DFT results

r²SCAN run on MgZn2O3 (P63mc), at 3 GPa finished: ΔV/V_0 = -2.004 %
PBEsol run on ε-Cu3Sb finished: formation energy per atom = 0.06 eV/atom [expt.: Cu3Sb (phase not stated): formation enthalpy = -2.5 kcal/mol (298 K)]
MACE-MPA-0 (machine-learned potential) run on AlGaCO (P3m1, #156), uniaxially strained by +3.6% along [0001], zero transverse strain (remark: doubtful: it relaxed to a cell whose proportions differ from the given one's by over 8%; without LO-TO splitting) finished: ω_max(Γ) = 642 cm^-1
PET-OMAD-S (machine-learned potential) run on ordered Al0.5Ga0.5P0.75As0.25 (Pm, #6), +1.6% uniaxial deformation along [100] finished: elastic strain energy = 2.353 meV atom⁻¹, uniaxial normal stress (compression negative) = 2.247 GPa
PBEsol run on InAgRb2Br6 (Fm-3m, #225) finished: unit-cell edge length a = 10.86 Å, ρ_calc = 4.530 g/cc, mean nearest-neighbour distance = 2.921 Å, shortest Br nearest-neighbour distance = 2.684 Å, maximum first-shell Br–neighbour separation r_max = 2.745 Å
PBE run on ordered Sn0.5Si0.5P (P3m1, #156) finished: V/N = 28.2 Å³/atom
vdW-DF-cx run on CsCl-type FeV finished: density of states within about 0.2 eV of the Fermi energy = 1.352 states/eV per atom, average band velocity magnitude at E_F = 2.783 10⁵ m/s, spin polarization ratio near the Fermi energy = 60.98 %, isotropic shear modulus μ (Hill approximation) = 67.19 GPa, E_Hill = 184.8 GPa, c11 = 306.0 GPa [expt.: shear modulus = 65.6 GPa (ultrasonic pulse-echo)]
LDA run on ZrSi3O8 (C2/m, #12) (remark: doubtful: it includes the strain energy of another functional's geometry) finished: formation energy per atom = -3.18 eV/atom
PBE run on HfGe2SnO8 (P-4m2, #115), lattice parameters set to HfZr2SnO8 values finished: mean nearest-neighbour distance = 2.010 Å, ⟨d⟩ from the Ge site to its 4 NNs = 1.993 Å
HSEsol run on YSc6InN8 (C2/m), +2.4% uniaxial strain along [001] finished: calculated direct band gap = 1.345 eV
SevenNet-l3i5 (machine-learned potential) run on Sn3Zn (P6_3/mmc, #194) finished: formation energy per atom = 0.11 eV/atom
PBEsol run on TiMoCoAu (P4mm) finished: density of states within about 0.2 eV of the Fermi energy = 1.021 states/eV per atom, average band velocity magnitude at E_F = 2.621 10⁵ m/s
PW91 run on Pt3Ge (C2/m, #12) (remark: doubtful) finished: density of states within about 0.2 eV of the Fermi energy = 0.228 states/eV per atom
MACE-MPA-0 (machine-learned potential) run on GaAlPSb (R3m), -1% biaxial strain in the (0001) plane finished: lowest Γ-point phonon frequency excluding acoustic modes (imaginary reported as negative) = 71.35 cm^-1
SCAN run on TiSnSr2O6 (P4/mmm, #123) (remark: doubtful: it includes the strain energy of another functional's geometry) finished: formation energy per atom = -3.00 eV/atom
GFN1-xTB (tight binding) run on Ga4AlAs5 (Cm), +1% uniaxial strain along [010] finished: V/N = 23.7 Å³/atom